Calculated properties

We ran rigid-ion Morse (force field) on Al₂O₃ (R3m) (-0.75% biaxial strain in the (0001) plane) and found that its ΔE vs. the undeformed cell is 1.731 meV per atom and its avg. in-plane stress (+ = tension) is -4.252 GPa. When Nb₂S₅ (Pmmn) is calculated with LDA, the total energy with respect to the I4/mmm structure is -174.4 meV per atom. We ran PBE+D3(BJ) on SeTeW (P-6m2) (remark: without LO-TO splitting) and found that its maximum zone-center phonon frequency (no LO-TO splitting) is 293 1/cm. We ran MACE-MPA-0 (machine-learned potential) on Fe3Co2Ni (P2/m) (remark: without LO-TO splitting) and found that its maximum zone-center phonon frequency (no LO-TO splitting) is 255 1/cm. We ran PBE+D3(BJ) on SSe₃W₂ (Pmn2₁) (-2.25% biaxial strain in the (001) plane, other dimensions held) (remark: without LO-TO splitting) and found that its maximum zone-center phonon frequency (no LO-TO splitting) is 401 1/cm. We ran HSEsol on As₂MgO₆ (P4₂/mnm) and found that its calculated bandgap energy is 2.4 eV. We ran GLLB-SC on Hg2ZnTe3 (C2) (+2% biaxial strain in the (001) plane, other dimensions held) (remark: doubtful) and found that its direction-averaged hole mass m_h (harmonic mean) is 0.530 m_e. When CrO₄Ta (Cmcm) is calculated with SevenNet-0 (machine-learned potential), the bulk elastic modulus is 89 GPa. Measurements on CrO4Ta (alloy, P42/mnm) find a bulk modulus of 181 GPa. We ran LDA on rock-salt LiCl (Fm-3m) (remark: doubtful) and found that its direction-averaged hole mass m_h (harmonic mean) is 1.128 m_e. We ran LDA on AlAs₂B (C2/m) (remark: doubtful: it relaxed to a cell whose proportions differ from the given one's by over 8%) and found that its atomic volume is 16 Å³/atom. When Ag₃Pd (I4/mmm) (+1.5% uniaxial strain along [001]) is calculated with EAM (force field), the atomic volume is 16 Å³/atom. We ran r²SCAN on SeZn (+1.2% biaxial strain in the (001) plane) and found that its direction-averaged hole mass m_h (harmonic mean) is 0.304 m_e, its ΔE vs. the undeformed cell is 1.360 meV per atom and its avg. in-plane stress (+ = tension) is 0.954 GPa. In experiments on unstrained SeZn (F-43m), the hole mass is 0.6 m_e (density-of-states).